Compound & Symmetry & System & Method & Remark & Result & lab value \\
\hline
SiO2 & Fd-3m & +1.2% uniaxial strain along [001] & r2SCAN meta-GGA & - & E(ε) − E(0) 0.642 meV/atom; uniaxial normal stress (compression negative) 1.090 GPa & - \\
orthorhombic ScHfMo$_{2}$Ga$_{2}$ & Amm2, #38 & uniaxially strained by +3% along [010], zero transverse strain & DFT (PBEsol) & - & average distance from each atom to its closest neighbor 2.734 Å; shortest bond length from Mo to its first coordination sphere 2.534 Å; longest center-to-vertex distance in the Mo coordination polyhedron 3.096 Å & - \\
hexagonal Co$_{2}$RhNiP$_{2}$ & P$\bar{6}$2m, #189 & uniaxially strained by +2% along [0001], zero transverse strain & r2SCAN meta-GGA & doubtful & DOS within ~0.4 eV of E$_{F}$ 0.599 states/eV per atom; spin polarization P close to the Fermi level -53.95 % & - \\
Ba$_{2}$FeWO$_{6}$ double perovskite & Fm$\bar{3}$m, #225 & (001) biaxial strain, ε = -1% & DFT (PBEsol) & - & cell volume per atom 13.0 Å^3/atom & unstrained Ba2FeWO6 (Fm-3m): volume 13.46 Å³/atom (diffraction) \\